Benchmark for C28H18N6 (P-1)

Volume: calculated: HSE06+D3 9.921 Å³/atom; r2SCAN+D3(BJ) 9.572 Å³/atom; rVV10 9.646 Å³/atom; r2SCAN+rVV10 9.38 Å³/atom | expt.: 10.11 Å³/atom (273 K, diffraction)